DFT results

compound	space group	case	functional	volume [Å³/atom]	measured
orthorhombic ordered Ba2.5Sr0.5SiO5	Fmm2, #42	-	r2SCAN meta-GGA	16	-
orthorhombic RuNbAs	Pnma, #62	spin polarization neglected	r2SCAN meta-GGA	15	-
pyrochlore lead metastannate	-	-	r2SCAN meta-GGA	15	volume = 15.39 Å³/atom (diffraction)
cubic MoThCs2O6	Fm-3m, #225	-	HSE06 hybrid DFT	16	-
rhombohedral U2CAs	R-3m, #166	-	r2SCAN meta-GGA	20	-
rhombohedral Mg4SrSiSb2	R-3m, #166	-	r2SCAN meta-GGA	27	-
tetragonal TaO(PO4) (tantalum oxide phosphate)	P4/nmm, #129	-	DFT (PBE)	12	TaO(PO4) (P21/c): volume = 14.08 Å³/atom (diffraction)
Co3Al2Si2	Cmmm	-	r2SCAN meta-GGA	12	-
tetragonal PbK2O2F2	I4/mmm, #139	-	r²SCAN+rVV10	17	-
triclinic Be5K2H12	P1, #1	-	r2SCAN meta-GGA	10	-
monoclinic Eu(OH)3 (europium trihydroxide)	P2_1/m, #11	-	r²SCAN+rVV10	9	-
orthorhombic LuRbSeBr2	Pnma, #62	-	r²SCAN+rVV10	32	-
tetragonal IrOsTa2	I4/mmm, #139	-	DFT (PBE)	16	-
tetragonal TlGd2CaN	P4/mmm, #123	-	r2SCAN meta-GGA	23	-
trigonal Li2ZrN2 (lithium zirconium nitride)	P-3m1, #164	-	r2SCAN meta-GGA	10	-
tetragonal Ga3Ir	P4_2/mnm, #136	-	r2SCAN meta-GGA	18	-
half-Heusler PdZrGe	F-43m, #216	-	r2SCAN meta-GGA	19	-
rhombohedral Zr2CCl2	R-3m, #166	-	r²SCAN+rVV10	18	-
ZnHfO3	R-3	-	HSE06 hybrid DFT	12	-
rhombohedral SmRbSe2	R-3m, #166	-	DFT (PBE)	32	volume = 31.26 Å³/atom (153 K, diffraction)
orthorhombic GdRb5S4	Pmmn, #59	-	DFT (PBE)	41	-
monoclinic In5RbS8	C2/m, #12	-	r²SCANh	24	-
trigonal NbRuSrO6	P-31m, #162	-	r2SCAN meta-GGA	14	-
Cs2NaAgCl6	I4/mmm	-	r²SCAN+rVV10	29	-
monoclinic HfY2O5	Cc, #9	-	HSE06 hybrid DFT	14	-
LiAg	P-6m2	-	r2SCAN meta-GGA	16	LiAg (Pm-3m): volume = 15.90 Å³/atom (diffraction)
monoclinic Au3Rb5S4	C2, #5	-	DFT (PBEsol)	35	-
tetragonal Sc3BiO4Cl4	P4mm, #99	-	r²SCAN+rVV10	17	-
orthorhombic ordered Ba0.5Ca0.5TcO3	Pmn2_1, #31	-	r2SCAN meta-GGA	12	-
triclinic Fe3(HPO4)2(OH)5·H2O	P1, #1	-	r²SCAN+U+rVV10	9	-
orthorhombic LaMnO3 (lanthanum manganese oxide)	Pnma, #62	-	r2SCAN meta-GGA	12	volume = 12.14 Å³/atom (diffraction)
monoclinic Al5Cu3Y4	C2/m, #12	-	r2SCAN meta-GGA	19	-